DFT results

| Compound | Space group | Theory | Remark | ω$_{max}$(Γ) [cm^-1] | expt. |
|---|---|---|---|---|---|
| K2TiS3 | C2/c | r2SCAN+rVV10 | without LO-TO splitting | 479 | - |
| Br$_6$GeSn$_2$ | R$\bar{3}$m | r2SCAN+rVV10 | without LO-TO splitting | 189 | - |
| BaNa$_2$OS$_4$U | Pm | DFT-r2SCAN | without LO-TO splitting | 475 | - |
| PS$_4$Sc | P$\bar{1}$ | r2SCAN+D4 | without LO-TO splitting | 608 | - |
| S$_4$ScTa | I$\bar{4}$ | DFT-r2SCAN | without LO-TO splitting | 444 | - |
| MgSbO(BO3) | Pnma | DFT-HSE06 | without LO-TO splitting | 1396 | - |
| C$_4$Cl$_2$Hg$_2$N$_4$Zn$_3$ | Cm | r2SCAN+rVV10 | without LO-TO splitting | 2282 | - |
| NaAlF4 | C2 | DFT-r2SCAN | without LO-TO splitting | 695 | - |
| AgBiSe$_4$Sr$_2$ | Cmmm | r2SCAN+rVV10 | without LO-TO splitting | 184 | - |
| LiSbSr | P6$_3$/mmc | r2SCAN+rVV10 | without LO-TO splitting | 371 | - |
| beta-O$_2$Sb | - | r2SCAN+rVV10 | without LO-TO splitting | 803 | - |
| LiSCN | Cmcm | r2SCAN+rVV10 | without LO-TO splitting | 2097 | - |
| AsBa$_3$Ga$_3$O$_{14}$Si$_2$ | P321 | DFT-r2SCAN | without LO-TO splitting | 1001 | - |
| BaPb$_3$S$_4$ | R$\bar{3}$m | DFT-r2SCAN | without LO-TO splitting | 244 | - |
| alpha-AlF$_6$Na$_3$ | - | r2SCAN+rVV10 | without LO-TO splitting | 633 | highest zone-centre phonon 608 cm⁻¹ (powder, 295 K, ATR infrared) |
| NaScTe$_2$ | I4$_1$/amd | DFT-r2SCAN | without LO-TO splitting | 207 | - |